{"formula": "ordered Cs0.5Li0.5NbO3", "sg": "P4/mmm", "xc": "MACE-MPA-0 (machine-learned potential)", "bulk modulus K [GPa]": 160}
{"formula": "Ti3Sr2BaO9", "sg": "P-3m1", "case": "biaxial ε_∥ = -1%, (0001) plane", "xc": "PBE", "mean atomic volume [Å3/atom]": 12}
{"formula": "H2CdGeO4", "sg": "Pm", "xc": "GW (G0W0 from PBE)", "calculated E_g [eV]": 3.1}
{"formula": "Co6TaW", "sg": "P-6m2", "xc": "PBEsol", "net magnetic moment μ [Bohr magnetons per atom]": 0.0}
{"formula": "NaLiTa2O4", "sg": "P-3m1", "xc": "GW (G0W0 from PBE)", "calculated E_g [eV]": 2.4}
{"formula": "Pt2Si (diplatinum silicide)", "sg": "P63/mmc", "xc": "PBEsol", "volumetric mass density [g/cc]": 15.87, "average nearest-neighbour interatomic distance [Å]": 2.500, "a [Å]": 4.068, "c lattice constant [Å]": 6.106, "Pt-site bond distance averaged over the first neighbor shell [Å]": 2.787, "measured": "Pt2Si (I4/mmm): density 16.268 g/cm³ (X-ray)"}
{"formula": "Zn2Ti", "sg": "P63/mmc", "case": "-1.5% [11-20] uniaxial strain, lateral dimensions fixed", "xc": "TPSS", "density of electronic states g(E) within roughly 0.4 eV on either side of the Fermi level [states/eV per atom]": 0.657, "spin polarization near E_F [%]": -13.47, "max. atomic spin moment m_s [μ_B]": 0.948}
{"formula": "VInMg2O6", "sg": "Cc", "case": "biaxial ε_∥ = +3%, (001) plane", "xc": "PET-OMAD-S (machine-learned potential)", "mean atomic volume [Å3/atom]": 12}
{"formula": "Pt3SSe2Te3", "case": "nanosheet", "xc": "rSCAN", "remark": "doubtful: it includes the strain energy of another functional's geometry", "formation enthalpy [eV per atom]": -0.4}
{"formula": "SnSTe", "sg": "P3m1", "case": "+3% uniaxial strain along [0001]", "xc": "r2SCAN", "density of electronic states g(E) within roughly 0.4 eV on either side of the Fermi level [states/eV per atom]": 0.273}
{"formula": "Sn2Ge2SeS2Te", "sg": "P1", "xc": "MACE-MPA-0 (machine-learned potential)", "bulk modulus K [GPa]": 18}
{"formula": "PtHfSi", "sg": "F-43m", "xc": "SevenNet-l3i5 (machine-learned potential)", "remark": "without LO-TO splitting", "ω_max(Γ) [cm^-1]": 232}
{"formula": "LuYSi2O7", "sg": "C2", "case": "at a pressure of 1.5 GPa", "xc": "PBEsol", "mean atomic volume [Å3/atom]": 13}
{"formula": "cubic germanium(II) telluride", "sg": "Fm-3m", "xc": "rVV10", "mean atomic volume [Å3/atom]": 28, "measured": "volume 27.16 Å³/atom (diffraction)"}
{"formula": "wurtzite InN", "sg": "P63mc", "xc": "PET-OMat-S (machine-learned potential)", "mean atomic volume [Å3/atom]": 16, "measured": "volume 15.39 Å³/atom (diffraction)"}
{"formula": "HgAu", "sg": "P63/mmc", "xc": "PET-OMat-S (machine-learned potential)", "remark": "without LO-TO splitting", "ω_max(Γ) [cm^-1]": 153}
{"formula": "Sb3GaSe4Te2", "case": "nanosheet", "xc": "PBE", "remark": "doubtful", "conduction band minimum below the vacuum level [eV]": 4.6}
{"formula": "Na2Cl3", "sg": "R-3c", "xc": "PBEsol", "volumetric mass density [g/cc]": 2.134, "average nearest-neighbour interatomic distance [Å]": 2.756, "a [Å]": 7.455, "c lattice constant [Å]": 14.78, "average distance from the Cl site to its 4 nearest neighbors [Å]": 2.772}
{"formula": "Zn2ScTe3Cl", "sg": "P-6m2", "xc": "r2SCAN", "formation enthalpy [eV per atom]": -0.7}
{"formula": "Nb2TaB2", "sg": "P4/mbm", "case": "biaxial ε_∥ = +4.5%, (001) plane", "xc": "PBE", "density of electronic states g(E) within roughly 0.2 eV on either side of the Fermi level [states/eV per atom]": 0.351, "energy relative to the unstrained structure [meV/atom]": 76.86, "average in-plane stress (tensile positive) [GPa]": 19.51}
{"formula": "LuSi2TaO8", "sg": "I-4m2", "xc": "LDA", "elastic constant C33 [GPa]": 514.1, "elastic constant C44 [GPa]": 103.8, "Voigt-Reuss-Hill Poisson ratio ν_VRH": 0.303, "longitudinal sound velocity v_l (polycrystalline) [km/s]": 7.378, "transverse wave speed c_T in a polycrystalline solid [km/s]": 3.925, "θ_D^el [K]": 594.2}
{"formula": "BeCd3S2Se2", "sg": "Cmm2", "xc": "r2SCAN", "mean atomic volume [Å3/atom]": 24}
{"formula": "InTe (indium(II) telluride)", "sg": "P-6m2", "xc": "PET-OMat-S+D3(BJ) (machine-learned potential)", "shear modulus (VRH average) [GPa]": 13.03, "isotropic Young's modulus in the Voigt–Reuss–Hill (VRH) scheme [GPa]": 33.22, "elastic constant C11 [GPa]": 49.83, "elastic constant C12 [GPa]": 19.54, "elastic constant C13 [GPa]": 12.80, "elastic constant C33 [GPa]": 35.88}
{"formula": "LiBS2 (lithium metathioborate)", "sg": "P3m1", "xc": "LDA", "θ_D^el [K]": 422.2}
{"formula": "ordered LiTa0.5Nb0.5O3", "sg": "P4mm", "xc": "PBE", "remark": "doubtful", "effective mass of electrons [m_0]": 0.50}
{"formula": "Ga2MoSc", "sg": "Pmm2", "xc": "PET-OMAD-S (machine-learned potential)", "remark": "without LO-TO splitting", "ω_max(Γ) [cm^-1]": 291}
{"formula": "YLaNa2O4", "sg": "C2/m", "xc": "PBEsol", "effective mass of electrons [m_0]": 0.45}
{"formula": "CSi13", "sg": "R3", "xc": "r2SCAN", "formation enthalpy [eV per atom]": 0.1}
{"formula": "wurtzite magnesium monoxide", "sg": "P63mc", "xc": "PBEsol", "harmonic average of the effective mass of holes over crystal directions [m_0]": 0.972, "shear modulus (VRH average) [GPa]": 41.07, "isotropic Young's modulus in the Voigt–Reuss–Hill (VRH) scheme [GPa]": 110.0, "elastic constant C11 [GPa]": 195.3, "elastic constant C12 [GPa]": 104.2, "measured": "MgO (NaCl type, Fm-3m): Young's modulus 310 GPa (polycrystal); MgO (periclase, Fm-3m): shear modulus 129.4 GPa"}
{"formula": "GeBi2SeTe3", "case": "nanosheet", "xc": "PBE0@PBE", "remark": "doubtful", "ionization energy [eV]": 6.4}
{"formula": "paraelectric lithium metaniobate", "xc": "HSE06@PBE", "calculated E_g [eV]": 4.5, "measured": "LiNbO3 (R3c): band gap 4.0 eV (approximate)"}
{"formula": "ordered In0.4Ga0.6As", "sg": "R3m", "xc": "LDA", "formation enthalpy [eV per atom]": -0.3}